First-principles data

| crystal | symmetry | system | experiment | method | remark | result |
|---|---|---|---|---|---|---|
| OsAl2 | Pnma | - | - | revTPSS | - | near-Fermi-level density of states (DOS, window half-width ≈ 0.4 eV) 0.359 states/eV per atom |
| AgNiIn2 | P-6m2 | - | - | r2SCAN | - | near-Fermi-level density of states (DOS, window half-width ≈ 0.4 eV) 0.481 states/eV per atom |
| YGe3 | Cmcm | - | - | HISS | - | near-Fermi-level density of states (DOS, window half-width ≈ 0.4 eV) 0.255 states/eV per atom |
| ZnSnTe$_2$ | P$\bar{3}$m1 | superlattice with 3/3 periodicity | - | r2SCAN | - | near-Fermi-level density of states (DOS, window half-width ≈ 0.4 eV) 0.211 states/eV per atom |
| Hf$_2$Ti$_2$In$_2$AlGa | Pmm2 | superlattice with 2/2 periodicity | - | r2SCAN+SOC | - | near-Fermi-level density of states (DOS, window half-width ≈ 0.4 eV) 0.677 states/eV per atom |
| Ti$_2$CdAu | P4mm | superlattice with 1/1 periodicity | - | BLYP | doubtful: the average over energy may be far from the value at the Fermi level itself, and can even change the other way | near-Fermi-level density of states (DOS, window half-width ≈ 0.4 eV) 0.872 states/eV per atom |
| Cu$_3$AsSe$_2$S$_2$ | Cmm2 | superlattice with 1/1 periodicity | - | optB88-vdW | - | near-Fermi-level density of states (DOS, window half-width ≈ 0.4 eV) 0.447 states/eV per atom |
| Au$_2$MnRhS$_4$ | P2/c | superlattice with 2/2 periodicity | - | PBEsol | - | near-Fermi-level density of states (DOS, window half-width ≈ 0.4 eV) 0.461 states/eV per atom; spin polarization near E$_F$ -61.89 %; max. atomic spin moment m$_s$ 1.960 Bohr magnetons |
| Co$_8$NiPd | Pmmm | superlattice with 1/1 periodicity | - | MVS | - | near-Fermi-level density of states (DOS, window half-width ≈ 0.4 eV) 0.964 states/eV per atom; spin polarization near E$_F$ -73.31 %; max. atomic spin moment m$_s$ 1.940 Bohr magnetons |
| VCrN | P31m | superlattice with 1/1 periodicity | - | r2SCAN | - | near-Fermi-level density of states (DOS, window half-width ≈ 0.4 eV) 0.869 states/eV per atom |
| Zr$_8$Cu$_2$AsP | P4/m | superlattice with 2/2 periodicity | - | r2SCAN | - | near-Fermi-level density of states (DOS, window half-width ≈ 0.4 eV) 0.832 states/eV per atom |
| YPt$_2$Ga$_2$ | P4/nmm | - | - | PBEsol | - | near-Fermi-level density of states (DOS, window half-width ≈ 0.4 eV) 0.492 states/eV per atom |
| HfZrCu$_2$SnSiP$_2$ | Pmm2 | superlattice with 1/1 periodicity | - | HSE06 | - | near-Fermi-level density of states (DOS, window half-width ≈ 0.4 eV) 0.132 states/eV per atom |
| YPtNiIn | P63mc | - | - | TPSS | - | near-Fermi-level density of states (DOS, window half-width ≈ 0.4 eV) 0.602 states/eV per atom |
| HfIr | P4/mmm | - | - | r2SCAN | - | near-Fermi-level density of states (DOS, window half-width ≈ 0.4 eV) 0.649 states/eV per atom |
| TaTiW2 | P4/mmm | 1 + 1 superlattice | - | r2SCAN+SOC | - | near-Fermi-level density of states (DOS, window half-width ≈ 0.4 eV) 1.127 states/eV per atom |
| Pd$_4$TeS | P$\bar{6}$m2 | superlattice with 1/1 periodicity | - | r2SCAN | - | near-Fermi-level density of states (DOS, window half-width ≈ 0.4 eV) 0.544 states/eV per atom; G$_H$ 19.46 GPa; E$_{VRH}$ 55.58 GPa; ν$_H$ 0.428; speed of sound (longitudinal, polycrystalline) 4.124 km s⁻¹; polycrystalline transverse sound velocity 1.463 km s⁻¹ |
| ScTiAu$_2$ | Pmm2 | superlattice with 1/1 periodicity | - | AM05 | - | near-Fermi-level density of states (DOS, window half-width ≈ 0.4 eV) 1.113 states/eV per atom; spin polarization near E$_F$ 4.41 %; max. atomic spin moment m$_s$ 0.160 Bohr magnetons |
| BaRh$_3$Pb$_2$ | P6/mmm | - | - | LDA | - | near-Fermi-level density of states (DOS, window half-width ≈ 0.4 eV) 0.524 states/eV per atom |
| WV$_2$Re$_2$Al | Pm | superlattice with 2/2 periodicity | - | AM05 | - | near-Fermi-level density of states (DOS, window half-width ≈ 0.4 eV) 0.612 states/eV per atom |
| ZrTiTaVN$_2$ | Pmm2 | superlattice with 1/1 periodicity | - | LDA | - | near-Fermi-level density of states (DOS, window half-width ≈ 0.4 eV) 0.526 states/eV per atom |
| Zr$_2$Pd$_4$ZnGa | P$\bar{6}$m2 | superlattice with 2/2 periodicity | - | r2SCAN | - | near-Fermi-level density of states (DOS, window half-width ≈ 0.4 eV) 0.531 states/eV per atom |
| MgZr2 | R-3m | - | - | HSE03 | - | near-Fermi-level density of states (DOS, window half-width ≈ 0.4 eV) 0.571 states/eV per atom |
| BaSrCuO3 | Pmmm | 1 + 1 superlattice | - | PBEsol | - | near-Fermi-level density of states (DOS, window half-width ≈ 0.4 eV) 0.125 states/eV per atom; spin polarization near E$_F$ 7.25 % |
| Ta$_2$WFe | P4/mmm | - | - | TM | - | near-Fermi-level density of states (DOS, window half-width ≈ 0.4 eV) 0.696 states/eV per atom; spin polarization near E$_F$ 24.42 %; max. atomic spin moment m$_s$ 1.106 Bohr magnetons |
| CuAu-type NiPt | - | - | Ni0.5Pt0.5 (alloy, Fm-3m): ordered moment = 0.28 μB (for Ni, magnetic diffuse neutron scattering) | LDA | - | near-Fermi-level density of states (DOS, window half-width ≈ 0.4 eV) 1.726 states/eV per atom; spin polarization near E$_F$ -16.76 %; max. atomic spin moment m$_s$ 0.404 Bohr magnetons |
| Ti$_5$V | P$\bar{6}$2m | - | - | optB88-vdW | - | near-Fermi-level density of states (DOS, window half-width ≈ 0.4 eV) 1.500 states/eV per atom |
| TaTiCo$_2$ | P4/mmm | superlattice with 1/1 periodicity | - | MS-PBEl | - | near-Fermi-level density of states (DOS, window half-width ≈ 0.4 eV) 0.724 states/eV per atom; spin polarization near E$_F$ 66.11 %; max. atomic spin moment m$_s$ 1.429 Bohr magnetons |
| TaNbS$_4$ | P$\bar{3}$m1 | superlattice with 2/2 periodicity | - | OFR2 | - | near-Fermi-level density of states (DOS, window half-width ≈ 0.4 eV) 0.673 states/eV per atom |
| W$_2$CoNi | I4/mmm | - | - | HSE06 | - | near-Fermi-level density of states (DOS, window half-width ≈ 0.4 eV) 0.466 states/eV per atom; spin polarization near E$_F$ 22.16 %; max. atomic spin moment m$_s$ 1.675 Bohr magnetons |
| CuIrAl10 | Pmmm | 1 + 1 superlattice | - | v2-sregTM | - | near-Fermi-level density of states (DOS, window half-width ≈ 0.4 eV) 0.333 states/eV per atom |
| Sc$_3$TiNi$_2$ | P4/mmm | - | - | WC | - | near-Fermi-level density of states (DOS, window half-width ≈ 0.4 eV) 1.031 states/eV per atom |